Computed values

Calculations on tetragonal Pb2NbSnO6 (No. 99) with rSCAN yield an E_f of -1.89 eV per atom.

Calculations on orthorhombic HfVN2 (No. 40) with PBE yield a computed energy band gap of 0.00 eV.

Calculations on cubic Mn3RhN (No. 221) (at 3 gigapascals) with LDA yield a lowest Γ-point phonon frequency excluding acoustic modes (imaginary reported as negative) of -121.4 cm^-1.

With PBE, we obtain for rhombohedral Li8HfO6 (No. 148) a reciprocal of the direction-averaged inverse hole effective mass of 1.295 m_e.

When unstrained Si (Fd-3m) is measured, the volume is 20.02 Å³/atom (298 K, diffraction). Calculations on lonsdaleite elemental silicon (uniaxial strain ∥ [1-100]: +1.2%) with CHGNet 0.3.0 (machine-learned potential) yield an atomic volume of 20.5 Å³/atom.

Calculations on tetragonal WMoO6 (No. 99) (under biaxial strain of -1.5% in the (001) plane) with PBE yield a strain-induced change in total energy of 7.466 meV atom⁻¹ and a ⟨σ_∥⟩ (tension positive) of -5.250 GPa.

With LDA, we obtain for In2GaNAs2 (Imm2) a lowest Γ-point phonon frequency excluding acoustic modes (imaginary reported as negative) of 45.84 cm^-1.

Experiment gives HfO2 (phase not stated) a formation enthalpy of -271 kcal/mol (298 K). With PBEsol, we obtain for hexagonal HfO2 (hafnium dioxide) (No. 180) an E_f of -3.28 eV per atom.

Calculations on Al3BAs4 (P-43m) with PBE yield an E_f of -0.24 eV per atom.

Calculations on orthorhombic BaSrHfSnO6 (No. 47) (uniaxial strain ∥ [010]: -0.8%) with PBEsol yield a m_e* of 0.35 m_e.

With CHGNet 0.3.0+D3(BJ) (machine-learned potential), we obtain for orthorhombic BiTaTe4 (No. 31) (under biaxial strain of +0.8% in the (001) plane) a strain-induced change in total energy of 0.284 meV atom⁻¹ and a ⟨σ_∥⟩ (tension positive) of 0.166 GPa.

With rev-vdW-DF2, we obtain for rhombohedral Ge2BiSbS5 (No. 160) a cell parameter a of 3.868 Å, a lattice constant c of 48.87 Å, a volumetric mass density of 5.006 g cm⁻³, a mean nearest-neighbour (NN) spacing of 2.644 Å, a shortest bond length from S to its first coordination sphere of 2.528 Å and a longest S bond length in the first coordination shell of 3.003 Å.